Crystal & Symmetry & System & expt. & Functional & Remark & Result \\
\hline
AlAu$_4$Ti$_3$ (100) surface & I4/mmm & 4.4 Å film & - & DFT-HSE06 & - & total magnetic moment per atom 0.51 Bohr magnetons per atom \\
ScCsS$_2$ (11$\bar{2}$0) surface & R3m & 5.7 Å film & - & DFT (LDA) & - & theoretical smallest direct gap 1.554 eV \\
OsSr$_2$O$_6$ & P$\bar{3}$ & Na on the Sr site, 1 in 6 & - & DFT-r2SCAN & - & net μ$_{spin}$ per cell 1 μB; maximum local spin moment 0.195 μB \\
GaZnPdRu (110) surface & F$\bar{4}$3m & 4.2 Å film & - & DFT-HSE06 & - & electronic density of states near the Fermi level (within about 0.2 eV) 0.477 states/eV per atom \\
CuBS2 & I-42d & Zn substituting for Cu, 25% Zn & undoped CuBS2 (I-42d): band gap = 3.61 eV (powder, UV-Vis diffuse reflectance) & TASK & - & theoretical maximum bandgap in the neighbourhood of the Fermi energy 2.083 eV; theoretical highest occupied to lowest unoccupied eigenvalue gap 0.000 eV \\
TiTa$_2$O$_6$ & P4$_2$/mnm & - & - & DFT-HSE06 & doubtful: it includes the strain energy of another functional's geometry & formation energy per atom -2.89 eV per atom \\
NbPt6In & P4/mmm & Ta substituting for Nb, 1 in 4 & - & r2SCAN+SOC & doubtful: it includes the strain energy of another functional's geometry & substitutional energy -0.28 eV \\
NbNa$_3$S$_2$Se$_2$ & Fmm2 & P on the Se site, 1 in 8 & - & DFT-PBEsol & - & length of lattice vector a 9.481 Å; b-axis length 10.83 Å; c 7.333 Å; mean distance between the dopant and the closest atom 2.346 Å; volumetric strain based on volume per atom -0.925 % \\
ZrSe3 & P21/m & sheet, 2 layers & - & r2SCAN+D3(BJ) & - & average nearest-neighbor distance 2.539 Å; thickness between the outermost atoms 15.62 Å; average layer-to-layer distance 9.410 Å \\
NaICl2 & P63/mmc & - & - & r2SCAN+rVV10 & doubtful: it includes the strain energy of another functional's geometry & formation energy per atom -1.24 eV per atom \\
Li$_2$RbAsCl$_6$ & R$\bar{3}$ & - & - & SevenNet-l3i5+D3(BJ) (machine-learned potential) & - & formation energy per atom -1.52 eV per atom \\
Ge2SeTe & R3m & (11-20) surface, 4.1 Å film & - & vdW-DF3-opt2 & doubtful: it includes the strain energy of another functional's geometry & surface energy per unit area 0.37 J/m^2 \\
NbS2F2 & P-1 & sheet, 1 layer & - & r2SCAN+D3(BJ)-ATM+SOC & - & cleavage energy 0.23 J/m^2 \\
Na3ScF6 & P21/c & Cl substituting for F (site 1 of 3), 1 in 24 & - & vdW-DF2 & doubtful: it includes the strain energy of another functional's geometry & substitutional energy 2.67 eV \\
In6P2As3Sb & C2 & neutral As vacancy (site 2 of 3), 36-atom cell, from the pure elements & - & r2SCAN+SOC & doubtful: it includes the strain energy of another functional's geometry & formation energy 2.81 eV \\
Ag7Al3 & Pmm2 & - & - & DFT-r2SCAN & doubtful & electronic density of states near the Fermi level (within about 0.2 eV) 0.264 states/eV per atom \\
Y6SbTe3S2 & C2/m & (010) surface, 12.3 Å film & - & DFT-r2SCAN & - & work function Φ 2.79 eV \\
CsCl-type PtSc (110) surface & - & 13.8 Å film & bulk PtSc (CsCl type, Pm-3m): band gap = 0 eV (a metal, no gap) & DFT-HSE06 & - & theoretical band gap 0.00 eV \\
Co$_3$Fe$_3$Ni & Fmm2 & - & - & DFT-PBEsol & - & total magnetic moment per atom 1.93 Bohr magnetons per atom \\
TaNbInC & P-6m2 & (11-20) surface, 4.7 Å film & - & DFT-r2SCAN & - & work function Φ 3.77 eV \\
Rb$_2$TeCl$_2$Br$_4$ (101) surface & I4/m & 18.3 Å film & - & SCAN+rVV10 & - & electron affinity χ 3.90 eV \\
Cs2HgF4 & I4/mmm & - & - & DFT-HSE06 & - & theoretical smallest direct gap 5.210 eV \\
FePd2Ni5 & Pbam & neutral Ni-on-Fe antisite, 32-atom cell & - & DFT-HSE06 & - & maximum local spin moment 3.571 μB \\
Ga$_5$Mn$_2$ & P4/mbm & - & - & DFT-r2SCAN & - & theoretical band gap 0.00 eV \\